Computed values

With DFT (PBEsol), we obtain for AlBP2 in P3m1 (at 1.5 GPa) (remark: without LO-TO splitting) a highest phonon wavenumber at q = 0 (without LO–TO splitting) of 702 cm⁻¹.
With r2SCAN meta-GGA, we obtain for tungsten diarsenide (WAs2) in C2/m (+3% uniaxial strain along [010]) a V/N of 17.3 Å3/atom.
Calculations on barium disulfide (BaS2) in Immm (+3.6% biaxial strain in the (010) plane) with r2SCAN meta-GGA (remark: without LO-TO splitting) yield a highest phonon wavenumber at q = 0 (without LO–TO splitting) of 492 cm⁻¹. Experimentally, BaS2 (C2/c) has a highest zone-centre phonon of 474 cm⁻¹ (nanostructure, Raman).
With HSE06 hybrid DFT, we obtain for Hf2RuCu in P4/mmm a density of states within about 0.2 eV of the Fermi energy of 0.539 states/eV per atom and an average electron speed at the Fermi level of 3.942 10⁵ m/s.
Calculations on CaCu2SiS4 in I-42m (+1.6% uniaxial strain along [100]) with BLYP yield a theoretical Eg of 1.56 eV.
With DFT (PBEsol), we obtain for Cr2CoAl3 in P4/mmm (remark: not the ground state) a V/N of 12.7 Å3/atom.
With PET-MAD-S 1.6 (machine-learned potential), we obtain for HfTaNbC3 in P3m1 (+2.4% biaxial strain in the (11-20) plane) a V/N of 11.9 Å3/atom.
Calculations on zirconium tungstate (ZrW2O8) in P-3m1 with vdW-DF-C09 (remark: doubtful: it includes the strain energy of another functional's geometry) yield a heat of formation of -2.61 eV atom⁻¹.
Calculations on TaNb5C3 in R3 with MS0 yield a density of states within about 0.2 eV of the Fermi energy of 0.285 states/eV per atom.
With r²SCAN+rVV10, we obtain for Ba3SrBi2O in Immm a V/N of 35.3 Å3/atom.
Calculations on half-Heusler MgPtSb (+0.5% biaxial strain in the (110) plane) with LAK yield a V/N of 21.4 Å3/atom.
With r²SCAN+D3(BJ), we obtain for AuAlS2 in P42/m an electron effective mass of 0.50 mₑ.
Calculations on ordered Cs0.5K0.5Br0.5I0.5 in R3m (+2% uniaxial strain along [0001], other dimensions held) with HSE06+BSE yield a lowest direct exciton binding energy of 0.768 eV, an excitation energy of the lowest-lying bright excitonic state of 3.931 eV and a RI at 589 nm (incl. excitons) of 1.880.
Calculations on NbInPb in Cmcm (on the lattice of NbInSn) with r2SCAN meta-GGA (remark: without LO-TO splitting) yield a highest phonon wavenumber at q = 0 (without LO–TO splitting) of 207 cm⁻¹.
With r²SCAN+D3(BJ)-ATM, we obtain for B6As3PSb2 in P1 a mean clamped-ion dielectric constant of 9.961 and a static refractive index n(0) averaged over directions of 3.156.
With DFT (PBEsol), we obtain for TiTaGaC in P-3m1 (+3% biaxial strain in the (0001) plane) (remark: without LO-TO splitting) a highest phonon wavenumber at q = 0 (without LO–TO splitting) of 666 cm⁻¹.
With DFT (PBEsol), we obtain for tetraindium tritelluride (In4Te3) in R-3m (on the lattice of Bi4Te3) an average nearest-neighbor distance of 3.125 Å and an average distance from the In site to its first coordination shell of 3.204 Å.
With PBEsol+D3(BJ), we obtain for CdSnZn2Te4 in I-4 (-0.75% uniaxial strain along [001]) a V/N of 33.1 Å3/atom.
With r²SCAN+rVV10, we obtain for Zr4Pt3NiGe4 in R3m a V/N of 18.7 Å3/atom.
Calculations on Mg3Zn3GeSe8 in C2/m with r2SCAN meta-GGA yield a density of states within about 0.4 eV of the Fermi energy of 0.228 states/eV per atom.
With rev-vdW-DF2, we obtain for zinc carbodiimide (ZnCN2) in I-42d a theoretical Eg of 3.30 eV. Experimentally, it has a band gap of 4.32 eV (indirect gap).
With HSE06 hybrid DFT, we obtain for Hf5Se in C2/m a V/N of 21.3 Å3/atom.
Calculations on LaAgO3 in R-3c with M11-L yield a density of states within about 0.2 eV of the Fermi energy of 0.197 states/eV per atom.
Calculations on ordered Cs0.25Rb0.25K0.5I in P2/m with BEEF-vdW (remark: without LO-TO splitting) yield a highest phonon wavenumber at q = 0 (without LO–TO splitting) of 108 cm⁻¹.